| compound | symmetry | case | method | remark | result | lab value |
|---|---|---|---|---|---|---|
| MoAg | Cmmm | -1% biaxial strain in the (100) plane | r2SCAN | - | density of states within about 0.2 eV of the Fermi energy 0.696 states/eV per atom; average Fermi velocity 5.693 10⁵ m/s; E_strain 0.451 meV/atom; average in-plane stress (tensile positive) -0.286 GPa | - |
| Fe2GaN | P21, no. 4 | under biaxial strain of +3% in the (010) plane, other dimensions fixed | PBEsol | - | density of states within about 0.2 eV of the Fermi energy 0.669 states/eV per atom; near-EF spin polarization -59.94 %; maximum atom-resolved spin moment 1.736 Bohr magnetons; E_strain 20.34 meV/atom; average in-plane stress (tensile positive) 9.653 GPa | - |
| TaAlCSi | R3m | - | PBE | - | density of states within about 0.2 eV of the Fermi energy 0.269 states/eV per atom; average Fermi velocity 6.313 10⁵ m/s | - |
| ZrGa3 | I4/mmm, no. 139 | - | r2SCAN | - | density of states within about 0.2 eV of the Fermi energy 0.255 states/eV per atom; average Fermi velocity 8.033 10⁵ m/s | - |
| Sn2CGe | P3m1 | - | PBE | - | density of states within about 0.2 eV of the Fermi energy 0.157 states/eV per atom | - |
| TaSSe | P63mc, no. 186 | - | PBE+D3(BJ) | - | density of states within about 0.2 eV of the Fermi energy 0.794 states/eV per atom | - |
| CsCl-type SiRu | Pm-3m | -1.6% biaxial strain in the (001) plane | AM05 | - | density of states within about 0.2 eV of the Fermi energy 0.109 states/eV per atom; E_strain 12.07 meV/atom; average in-plane stress (tensile positive) -9.985 GPa | - |
| WMo2 | P-3m1, no. 164 | +2.4% uniaxial strain parallel to [0001] | LDA | - | density of states within about 0.2 eV of the Fermi energy 0.542 states/eV per atom; average Fermi velocity 7.753 10⁵ m/s | - |
| ZrSSe | R3m | on the lattice of MoSSe | PBE+D3(BJ) | - | density of states within about 0.2 eV of the Fermi energy 0.714 states/eV per atom; average Fermi velocity 2.521 10⁵ m/s | - |
| PdNi2 | Immm, no. 71 | - | PBE | - | density of states within about 0.2 eV of the Fermi energy 1.691 states/eV per atom; average Fermi velocity 2.363 10⁵ m/s; near-EF spin polarization -82.55 %; maximum atom-resolved spin moment 0.790 Bohr magnetons; Drude plasma energy ħω_p averaged over directions 6.407 eV | - |
| PdCd3 | Pm-3m, no. 221 | +3% uniaxial strain parallel to [001] | revTPSS | - | density of states within about 0.2 eV of the Fermi energy 0.303 states/eV per atom; average Fermi velocity 11.75 10⁵ m/s | - |
| hexagonal close-packed nickel | - | under 4.5 GPa | LDA | - | density of states within about 0.2 eV of the Fermi energy 1.965 states/eV per atom; average Fermi velocity 2.006 10⁵ m/s; near-EF spin polarization -82.37 %; maximum atom-resolved spin moment 0.596 Bohr magnetons | Ni (Fm-3m) at ambient pressure: ordered moment 0.6 μB (for Ni, reduced to saturation at 0 K) |
| InGa2Bi3 | P3m1, no. 156 | under 1.5 GPa | PBEsol | - | density of states within about 0.2 eV of the Fermi energy 0.112 states/eV per atom | - |
| Co4AgCu3 | I4/mmm, no. 139 | +2.4% uniaxial strain parallel to [001] | r2SCAN+rVV10 | - | density of states within about 0.2 eV of the Fermi energy 0.469 states/eV per atom; near-EF spin polarization -43.95 %; maximum atom-resolved spin moment 1.981 Bohr magnetons | - |
| ZrPtNi2Si4 | Pm, no. 6 | under 16 GPa | WC | - | density of states within about 0.2 eV of the Fermi energy 0.281 states/eV per atom | - |
| Zr4CN2 | I4/mmm, no. 139 | +2% uniaxial strain parallel to [110] | PBEsol | - | density of states within about 0.2 eV of the Fermi energy 0.522 states/eV per atom; E_strain 4.118 meV/atom; σ (uniaxial, tension positive) 4.833 GPa | - |
| platinum | - | under 15 GPa | PBE | - | density of states within about 0.2 eV of the Fermi energy 1.746 states/eV per atom; average Fermi velocity 4.357 10⁵ m/s | - |
| CaCu5-type LaCu5 | - | - | LDA | - | density of states within about 0.2 eV of the Fermi energy 0.681 states/eV per atom | - |
| MoZrTaS6 | - | sheet | PBE | - | density of states within about 0.2 eV of the Fermi energy 0.536 states/eV per atom; near-EF spin polarization 20.29 %; maximum atom-resolved spin moment 1.136 Bohr magnetons | - |
| WMoO5 | Amm2, no. 38 | biaxial ε∥ = +1.2%, (001) plane | revTPSS | - | density of states within about 0.2 eV of the Fermi energy 0.349 states/eV per atom | - |
| Tl2Ga2SbBi3 | Pm, no. 6 | same cell size and shape as In2Ga2SbBi3 | PBEsol | doubtful: the k-mesh, or the interpolation on it, may be too coarse | density of states within about 0.2 eV of the Fermi energy 0.344 states/eV per atom | - |
| Sr2TiCoO6 | P4/mmm, no. 123 | - | PBE | - | density of states within about 0.2 eV of the Fermi energy 0.443 states/eV per atom; near-EF spin polarization -87.31 %; maximum atom-resolved spin moment 1.030 Bohr magnetons | - |
| Sc2V2NiCu | P4/mmm, no. 123 | - | PBEsol | - | density of states within about 0.2 eV of the Fermi energy 0.918 states/eV per atom | - |
| Cr2CN | P-6m2 | +2.4% biaxial strain in the (10-10) plane | PBEsol | - | density of states within about 0.2 eV of the Fermi energy 0.492 states/eV per atom; E_strain 24.27 meV/atom; average in-plane stress (tensile positive) 19.74 GPa | - |
| Hf5CN4 | R-3m | +1.5% biaxial strain in the (0001) plane | PBEsol | - | density of states within about 0.2 eV of the Fermi energy 0.294 states/eV per atom | - |
| strontium subnitride | R-3m, no. 166 | same cell size and shape as Ca2N | PBE+D3(BJ) | - | density of states within about 0.2 eV of the Fermi energy 0.388 states/eV per atom; average Fermi velocity 3.909 10⁵ m/s | - |
| δ1-molybdenum mononitride | - | - | PW91 | - | density of states within about 0.2 eV of the Fermi energy 0.534 states/eV per atom; average Fermi velocity 6.369 10⁵ m/s | - |
| Fe5Co3PtNi | Amm2, no. 38 | biaxial ε∥ = -2%, (001) plane | PBEsol | - | density of states within about 0.2 eV of the Fermi energy 1.034 states/eV per atom; near-EF spin polarization -38.74 %; maximum atom-resolved spin moment 2.576 Bohr magnetons; E_strain 5.276 meV/atom; average in-plane stress (tensile positive) -4.087 GPa | - |
| Si7C | P-43m, no. 215 | - | GFN1-xTB (tight binding) | - | density of states within about 0.2 eV of the Fermi energy 0.145 states/eV per atom | - |
| CaCdO2 | P4/mmm, no. 123 | - | vdW-DF-cx | doubtful: the k-mesh, or the interpolation on it, may be too coarse | density of states within about 0.2 eV of the Fermi energy 0.086 states/eV per atom | - |
| TiTaNbC3 | I4mm, no. 107 | under biaxial strain of +1.6% in the (001) plane, other dimensions fixed | r2SCAN | - | density of states within about 0.2 eV of the Fermi energy 0.328 states/eV per atom; E_strain 12.75 meV/atom; average in-plane stress (tensile positive) 11.34 GPa | - |
| ordered Ti2In0.5Al0.5C | P-6m2, no. 187 | biaxial ε∥ = +3%, (0001) plane | PBEsol | - | density of states within about 0.2 eV of the Fermi energy 0.325 states/eV per atom; E_strain 26.06 meV/atom; average in-plane stress (tensile positive) 9.422 GPa | - |